DFT results

ScBi4Mn3O12 in C2 by PBE+U -> unit-cell parameter a 9.702 Å, lattice constant b 5.788 Å, unit-cell edge length c 9.954 Å, lattice parameter β (conventional cell) 109.3 degrees
TiMoSSe3 in P3m1 by LDA -> atomic volume 19.4 Å3/atom
TiNbAlC in P-6m2 by r²SCAN -> ΔE_f -0.76 eV/atom
CaAgCoAs2 in I-4m2, ε_biax = -1.5% in the (001) plane, all other strains zero by r²SCAN -> net magnetic moment μ 0.00 μB per atom
Au3As in Pm-3m by LDA -> N(E) within ~0.2 eV of E_F 0.358 states/eV per atom
TiNbS3Se in P3m1 by r²SCAN -> N(E) within ~0.4 eV of E_F 0.516 states/eV per atom
LaOH in Fddd, at 12 GPa by optB88-vdW -> hole effective mass (harmonic mean over directions) 1.079 m0
MgCdSe2 in R-3m by PET-MAD-S 1.6 (machine-learned potential) -> G_Hill 36.12 GPa, aggregate Young's modulus Y (VRH) 91.35 GPa, C11 114.7 GPa, C12 37.94 GPa, C13 40.51 GPa, C33 114.2 GPa
HgZn3S2Se2 in Cm, +1.5% uniaxial strain along [100] by mBJ -> calculated E_g 1.56 eV
Cu2CoAl in P3m1 by revTPSS (remark: doubtful) -> net magnetic moment μ 0.01 μB per atom
zinc-blende InAs in F-43m, (110) biaxial strain, ε = +2.25% by r²SCAN (remark: without LO-TO splitting) -> highest optical phonon frequency at Γ 204 cm⁻¹ [experiment: unstrained InAs (F-43m): highest zone-centre phonon = 216.3 cm⁻¹ (Raman line scan)]
CoAgAl6 in P-6m2 by PBE -> unit-cell parameter a 4.323 Å, unit-cell edge length c 7.942 Å, calculated density 4.245 g/cm³, average nearest-neighbour interatomic distance 2.495 Å
Na3Cl2Br in Immm by WC -> G_Hill 13.64 GPa, aggregate Young's modulus Y (VRH) 34.20 GPa
InSe, sheet, -1% biaxial strain in its plane by PBE -> electron affinity (EA) 4.43 eV
KBiHf2O6 in Pmm2, +3% uniaxial strain along [010] by r²SCAN (remark: doubtful) -> hole effective mass (harmonic mean over directions) 1.773 m0, strain energy per atom 7.677 meV/atom
Sr2FeSeO6 in Fm-3m by PET-OMat-S (machine-learned potential) (remark: without LO-TO splitting) -> highest optical phonon frequency at Γ 653 cm⁻¹
InAlAsSb in Pmm2, (100) biaxial strain, ε = -0.75% by GW (G0W0 from PBE) -> calculated minimum direct energy gap 0.541 eV
LiAgH2 in Pmn21 by PET-MAD-S 1.6+D3(BJ) (machine-learned potential) -> ΔE_f -0.09 eV/atom
MnTe in P63/mmc, ε_biax = +2% in the (0001) plane, all other strains zero by AM05 -> net magnetic moment μ 0.00 μB per atom
Ca2GdBiO6 in Fm-3m by PBE+U -> ΔE_f -2.56 eV/atom
WMoGeSi3 in Cm, (001) biaxial strain, ε = +3% by PBEsol -> longest Mo bond length in the first coordination shell 2.744 Å, strain along the (001) plane normal -1.392 %
Zn2STe in P3m1, (11-20) biaxial strain, ε = -0.75% by HSE06@PBE -> calculated E_g 1.09 eV [experiment: unstrained ZnS0.5Te0.5 (alloy): band gap = 2.36 eV]
SiO2 in Ima2, (001) biaxial strain, ε = +1.5% by PET-OMat-S (machine-learned potential) -> strain energy per atom 3.219 meV/atom, direction-averaged in-plane stress σ_ip (positive for tension) 1.828 GPa
Ge3C in R3m by r²SCAN -> ΔE_f 0.55 eV/atom
GaAl3O6 in R-3, R-3 chemical order, 50% hetero-pairs by PBE+D3(BJ) (remark: doubtful: it includes the strain energy of another functional's geometry) -> relative energy E_rel (reference: R3 ordering) 3.102 meV/atom
CdHg3S2Se2 in P3m1, 8 GPa by HSE06 -> calculated E_g 0.45 eV
ZnO in F-43m, (111) biaxial strain, ε = -1% by HSE06@PBE -> calculated minimum direct energy gap 2.360 eV [experiment: unstrained ZnO (zinc blende, F-43m): band gap = 3.27 eV]
MgCuO2 in R-3m by LDA -> net magnetic moment μ 0.25 μB per atom
RhCo in R-3m, +3.6% biaxial strain in the (11-20) plane, other dimensions held by PBE -> net magnetic moment μ 1.27 μB per atom
Sn3ZnO4 in P-1 by PBE+D3(BJ) -> electron effective mass m* 0.47 m0
thenardite (Na2SO4) in Fddd, +4.5% biaxial strain in the (001) plane by WC -> electron effective mass m* 0.52 m0
TiSnS4, two-dimensional crystal by r²SCAN -> electron affinity (EA) 6.37 eV